Calculated properties

Task: estimate the r2SCAN+rVV10 result for the vanadium niobium tungsten carbide VNbW$_2$C$_2$ (Pm).
Answer: volume per atom 12.4 Å3/atom

Q: What does rSCAN give for Sn$_5$Ge$_4$Si (R3m)?
A: The volume per atom is 28.8 Å3/atom.

Q: What does DFT-PBEsol give for the magnesium cadmium selenide MgCd$_2$Se$_3$ (Cmc2$_1$) ((001) plane strained biaxially by +2%)?
A: The volume per atom is 28.0 Å3/atom.

Task: estimate the DFT-r2SCAN result for HgZnSi$_2$Bi$_4$ (I$\bar{4}$).
Answer: volume per atom 32.2 Å3/atom

Task: estimate the SevenNet-0 (machine-learned potential) result for Ba3Ti2O7 (Fmm2) (-0.75% uniaxial strain along [010]).
Answer: volume per atom 15.0 Å3/atom

Q: What does DFT-PBEsol give for SrPdAg$_4$ intermetallic (P$\bar{6}$m2)?
A: The volume per atom is 20.1 Å3/atom.

Task: estimate the MS-B86bl result for CaCdAsH (P63mc).
Answer: volume per atom 20.8 Å3/atom

Task: estimate the DFT-r2SCAN result for Al$_2$BAs$_3$ (I$\bar{4}$m2) ((001) plane strained biaxially by -1.5%).
Answer: volume per atom 19.3 Å3/atom

Task: estimate the PET-OMAD-S (machine-learned potential) result for Cd2Br3Cl3 (C2) (at 1.5 GPa).
Answer: volume per atom 27.2 Å3/atom

Task: estimate the r2SCAN+rVV10 result for HfTiNS (R3m).
Answer: volume per atom 13.2 Å3/atom

Task: estimate the HSE12s result for B20 RuGe (P213) (-1% uniaxial strain along [111]).
Answer: volume per atom 13.8 Å3/atom

Task: estimate the SevenNet-0 (machine-learned potential) result for Rb$_2$HfF$_4$Cl$_2$ (C2/m).
Answer: volume per atom 23.4 Å3/atom

Task: estimate the AM05 result for TaCo2B2 (I4/mmm) (-0.75% biaxial strain in the (110) plane).
Answer: volume per atom 9.2 Å3/atom

Task: estimate the rev-vdW-DF2 result for Hf$_3$NbRh$_2$ intermetallic (P4/mmm).
Answer: volume per atom 17.9 Å3/atom

Task: estimate the HSEsol result for ε-Ti$_2$N (P4$_2$/mnm).
Answer: volume per atom 11.8 Å3/atom
In experiments on it, the volume is 12.37 Å³/atom (diffraction).

Task: estimate the DFT-PBEsol result for GaAlInB$_2$N$_5$ (Cm) ((001) plane strained biaxially by -1.6%).
Answer: volume per atom 9.2 Å3/atom

Task: estimate the DFT-HSE06 result for Al$_3$BNP$_3$ (Cm) (external pressure of 4 GPa).
Answer: volume per atom 15.0 Å3/atom

Q: What does PET-OMAD-S (machine-learned potential) give for Ba$_2$Rh$_2$Si$_3$Ge$_3$ (C2) (-1.5% axial strain in the [001] direction)?
A: The volume per atom is 19.6 Å3/atom.

Task: estimate the DFT-r2SCAN result for PbLaAuSeTe$_2$ (Cmcm).
Answer: volume per atom 30.0 Å3/atom

Q: What does SevenNet-l3i5 (machine-learned potential) give for ZrTiSi2 (Pmc21)?
A: The volume per atom is 16.6 Å3/atom.

Q: What does DFT-PBEsol give for ilmenite-type CuVO$_3$ (R$\bar{3}$)?
A: The volume per atom is 9.7 Å3/atom.

Q: What does r2SCAN+rVV10 give for Ti$_3$ReNi$_2$ intermetallic (P4/mmm) (-1.5% axial strain in the [100] direction)?
A: The volume per atom is 13.8 Å3/atom.

Task: estimate the DFT-r2SCAN result for the hafnium scandium nitride Hf$_2$ScN (P6$_3$/mmc).
Answer: volume per atom 17.7 Å3/atom

Q: What does optB86b-vdW give for Pb$_2$SnSSe$_2$ (P$\bar{3}$m1) ((10$\bar{1}$0) plane strained biaxially by -2%)?
A: The volume per atom is 26.9 Å3/atom.

Task: estimate the DFT-r2SCAN result for Al4PAsSb2 (Amm2).
Answer: volume per atom 25.4 Å3/atom

Q: What does DFT-r2SCAN give for MgCN2 (R-3m)?
A: The volume per atom is 10.8 Å3/atom.

Task: estimate the DFT (LDA) result for BaCaZn$_2$Sn$_2$ intermetallic (P$\bar{3}$m1).
Answer: volume per atom 25.2 Å3/atom

Task: estimate the r2SCAN+SOC result for AuNCO (R$\bar{3}$) (external pressure of 4 GPa).
Answer: volume per atom 15.6 Å3/atom

Q: What does MS-B86bl give for InGa2AsSb2 (I-4m2)?
A: The volume per atom is 29.2 Å3/atom.

Q: What does DFT-HSE06 give for Heusler MnCo2Si (Fm-3m) (+3% biaxial strain in the (110) plane)?
A: The volume per atom is 11.4 Å3/atom.
In experiments on unstrained MnCo2Si (Fm-3m), the volume is 11.09 Å³/atom (diffraction).

Q: What does vdW-DF-cx give for Al$_2$BP$_3$ (P3m1) ((0001) plane strained biaxially by -0.5%)?
A: The volume per atom is 17.5 Å3/atom.

Q: What does DFT-HSE06 give for CsClF$_6$ (R$\bar{3}$m)?
A: The volume per atom is 19.2 Å3/atom.